DFT results

With DFT-PBE, we obtain for zinc-blende SiGe (F-43m) (-0.75% biaxial strain in the (001) plane) a density of 3.821 g/cm³, a mean distance to the nearest neighbour of 2.423 Å, a shortest distance from Si to its first shell of neighbours of 2.423 Å, a longest distance from Si to its first shell of neighbours of 2.423 Å and a strain normal to the (001) plane of 0.533 %.
When MnCo2Ge (Fm-3m) is measured, the saturation moment per atom is 1.25 μB (polycrystal, 4.2 K, magnetisation at 70 kOe). Calculations on full-Heusler MnCo2Ge with LAK yield a magnetic moment of 1.28 μB per atom.
Calculations on Pb2SnTi3O9 (P4/mmm) with DFT (LDA) (remark: doubtful) yield an electron effective mass of 0.59 electron masses.
Calculations on CuWSe4 (P2/m) with rSCAN yield a density of states within about 0.2 eV of the Fermi level of 0.440 states/eV per atom.
Calculations on AgNiSbCl (R3m) with SevenNet-0 (machine-learned potential) (remark: doubtful: it relaxed to a cell whose proportions differ from the given one's by over 8%) yield a volume of 20.5 Å³ per atom.
With DFT-PBEsol, we obtain for PbAl2Te4 (I422) (remark: doubtful) a hole mass (harmonic mean over directions) of 0.442 m_e.
Calculations on In3PSb2 (I-4m2) ((001) biaxial strain, ε = +1%) with PET-MAD-S 1.6 (machine-learned potential) (remark: without LO-TO splitting) yield a highest zone-center phonon of 270 cm⁻¹.
With PBE+D3(BJ), we obtain for TaSbCl (P3m1) (at 2 GPa) a change in volume of -3.594 %.
With SevenNet-0 (machine-learned potential), we obtain for Fe2CoMnNi4 (Pmmm) a lowest optical phonon at the zone centre (negative if imaginary) of 105.6 cm⁻¹.
Calculations on a sheet of SnPtS2Se2 with WC (remark: doubtful) yield an ionization energy of 5.43 eV.
With revPBE+D3(BJ), we obtain for Cs2LiInBr6 (P4/mmm) (lattice parameters set to Cs2LiInI6 values) a theoretical smallest direct gap of 0.610 eV.
With DFT (r2SCAN), we obtain for MgFe3Se4 (P-4m2) (spins ferromagnetic) a density of states within about 0.4 eV of the Fermi level of 0.725 states/eV per atom, a spin polarisation near the Fermi level of -43.29 % and a largest spin moment on one atom of 3.331 μB.
With GFN1-xTB (tight binding), we obtain for Ti3NbN4 (I4/mmm) ((110) biaxial strain, ε = +1%) an energy relative to the unstrained cell of 2.294 meV/atom and a mean in-plane stress, positive in tension of 4.023 GPa.
When unstrained ZnSe (zincblende, F-43m) is measured, the static permittivity is 9.2. Calculations on zinc-blende ZnSe (F-43m) ((001) biaxial strain, ε = -1%) with DFT-PBEsol (remark: doubtful) yield a static dielectric constant of 10.2.
Calculations on LiAg3V4O12 (Cm) with PBE+U yield a volume of 12.7 Å³ per atom.
With DFT-PBEsol, we obtain for MnFe5 (P-3m1) ((0001) biaxial strain, ε = -1.5%) (remark: doubtful) an energy relative to the unstrained cell of 7.561 meV/atom.
Calculations on HfZrNi2Sn2 (R3m) ((11-20) biaxial strain, ε = +4.5%) with mBJ yield a theoretical band gap of 0.00 eV.
With AM05, we obtain for HfGeSi2O8 (Cmm2) an electron effective mass of 0.40 electron masses.
With DFT-PBEsol, we obtain for ScPtNiSi2 (I4mm) a theoretical band gap of 0.00 eV.
Calculations on CoCuIn3 (P3m1) with DFT-PBE yield a lattice constant a of 4.486 Å, a lattice constant c of 5.393 Å, a density of 8.251 g/cm³, a mean distance to the nearest neighbour of 2.658 Å, a shortest distance from In to its first shell of neighbours of 2.641 Å and a longest distance from In to its first shell of neighbours of 3.357 Å.
With DFT (r2SCAN), we obtain for NbVMoO8 (Cm) (uniaxially strained by +1% along [001]) a theoretical smallest direct gap of 1.901 eV.
Measurements on unstrained HgGa2S4 (I-4) find a volume of 22.21 Å³/atom (diffraction). Calculations on defect chalcopyrite HgGa2S4 (uniaxially strained by +1% along [001]) with DFT-PBE yield a volume of 24.0 Å³ per atom.
Calculations on InGaAl2O6 (Cm) with optB88-vdW (remark: doubtful: it includes the strain energy of another functional's geometry) yield a formation energy of -2.52 eV per atom.
With DFT-PBEsol, we obtain for CdZn3O4 (P3m1) a lattice constant a of 3.293 Å, a lattice constant c of 10.89 Å, a density of 6.051 g/cm³, a mean distance to the nearest neighbour of 1.985 Å, a shortest distance from Cd to its first shell of neighbours of 2.144 Å and a longest distance from Cd to its first shell of neighbours of 2.200 Å.